When CdSe0.8Te0.2 (alloy, P63mc) is measured, the band gap is 1.56 eV (film, optical absorption). PBE predicts that Cd5Se4Te (I-4m2) has a calculated E_g (direct) of 0.366 eV.

In the lab, BP (F-43m) shows a smallest direct gap of 4.25 eV (film, photo- and electroreflectance). AM05 gives a (10-10)-oriented surface of wurtzite BP (P6_3mc) (d_slab = 8.3 Å) a calculated E_g (direct) of 1.698 eV.

HSE06 gives a (110) film of AlAs (about 14 Å thick, with N for the outermost As) a calculated E_g (direct) of 0.551 eV.

In the lab, GeBi2Te4 (R-3m) shows a band gap of 0.23 eV. rev-vdW-DF2 gives GeBi2Te4 (R-3m) a calculated E_g (direct) of 0.501 eV.

PBE predicts that Al4AsP3 (R3m) has a calculated E_g (direct) of 2.233 eV.

PBE predicts that a (10-10)-oriented surface of K2O7Pb2Si2 (P-3) (d_slab = 5.0 Å) has a calculated E_g (direct) of 3.264 eV.

In the lab, bulk Al2O3 (R-3c) shows a band gap of 8.8 eV. r2SCAN+D4 predicts that a (001)-oriented surface of theta-Al2O3 (C2/m) (d_slab = 5.5 Å) has a calculated E_g (direct) of 3.806 eV.

HSEsol predicts that a (11-20)-oriented surface of CuPt-ordered AlAs2Ga (R3m) (d_slab = 8.1 Å) has a calculated E_g (direct) of 2.071 eV.

Experiment gives bulk GaInO3 (β-Ga2O3 type, C2/m) a band gap of 3.3 eV (approximate). HSE06@PBE gives a (10-10)-oriented surface of hexagonal GaInO3 (d_slab = 8.6 Å) a calculated E_g (direct) of 2.993 eV.

PBEsol gives the (100) surface of Cd3Hg2Se5 (I-4m2) (8.7 Å film) a calculated E_g (direct) of 0.921 eV.

HSE06 gives GeSb2Se2Te2 (R3m) a calculated E_g (direct) of 0.490 eV.

In the lab, bulk HfO2 (phase not stated) shows a smallest direct gap of 5.9 eV. r2SCAN gives a (100)-oriented surface of tetragonal HfO2 (d_slab = 7.2 Å) a calculated E_g (direct) of 4.409 eV.

HSE06@PBE predicts that KNaSe (F-43m) has a calculated E_g (direct) of 2.964 eV.

As measured, bulk BiSbSe2Te (tetradymite solid solution, R-3m) has a band gap of 0.3 eV (77 K, scanning tunneling spectroscopy). PBEsol+D3(BJ) gives a sheet of BiSbSe2Te (R3m) (2 layers) a calculated E_g (direct) of 0.587 eV.

Measurements on bulk ZnO (zinc blende, F-43m) find a band gap of 3.27 eV. PBEsol gives the (110) surface of ZnO (F-43m) (9.7 Å film) a calculated E_g (direct) of 1.117 eV.

HSE06@PBE predicts that the (11-20) surface of KMgAs (P63mc) (4.5 Å film) has a calculated E_g (direct) of 1.596 eV.

HSE06 gives O5TaV (P2_1/m) a calculated E_g (direct) of 3.257 eV.

PBEsol+D3(BJ) predicts that a sheet of MgZnBr4 (C2/m) (1 layer) has a calculated E_g (direct) of 3.553 eV.

In the lab, Al0.5In0.5P (alloy, F-43m) shows a smallest direct gap of 2.61 eV (film, 6e+17 carriers per cm³, p-type cladding layer in laser structure, photoreflectance). PBE predicts that the (11-20) surface of InAlP2 (R3m) (9.9 Å film) has a calculated E_g (direct) of 1.339 eV.

HSE06@PBE predicts that a (010) film of PbCO3 (about 8 Å thick) has a calculated E_g (direct) of 5.123 eV.

In the lab, bulk Ga2O3 (β, C2/m) shows a smallest direct gap of 4.9 eV (ARPES). PBE0@PBE gives the (100) surface of β-Ga2O3 (C2/m) (6.1 Å film) a calculated E_g (direct) of 4.476 eV.

PBE gives Cd3Hg2S4Se (R3m) (remark: doubtful: the gap is so narrow that the bands may be crossed or inverted) a calculated E_g (direct) of 0.045 eV.

Experiment gives HfO3Sr (Pnma) a band gap of 6.1 eV (film, spectroscopic ellipsometry). r2SCANh gives orthorhombic HfO3Sr (Pnma) a calculated E_g (direct) of 5.657 eV.

GLLB-SC predicts that a two-dimensional (2D) nanosheet of SeTeW (Pm) (2L) has a calculated E_g (direct) of 1.608 eV.

PBE predicts that a (11-20)-oriented surface of CdTe2Zn (P3m1) (d_slab = 9.0 Å) has a calculated E_g (direct) of 1.707 eV.

rSCAN gives a (100)-oriented surface of HfO4Ti (I-4m2) (d_slab = 7.7 Å) a calculated E_g (direct) of 3.793 eV.

HSE06@PBE predicts that a (11-20)-oriented surface of PbSSeSn (R3m) (d_slab = 6.4 Å) has a calculated E_g (direct) of 1.217 eV.

HSE06@PBE gives a two-dimensional (2D) nanosheet of SnTe2Zn (R3m) (2L) a calculated E_g (direct) of 1.243 eV.

Measurements on MgO5Ti2 (Cmcm) find a band gap of 3.4 eV (pseudobrookite). PBE gives karrooite (MgO5Ti2) (Cmcm) a calculated E_g (direct) of 2.888 eV.

HSE06@PBE gives a (0001)-oriented surface of CaMg2Sb2 (P-3m1) (d_slab = 7.5 Å) a calculated E_g (direct) of 2.305 eV.

PBEsol gives a (11-20)-oriented surface of AlCoO3 (R-3) (d_slab = 4.8 Å) a calculated E_g (direct) of 0.233 eV.

Experiment gives InN (P63mc) a band gap of 0.7 eV (approximate). HSE06 gives InN a calculated E_g (direct) of 0.746 eV.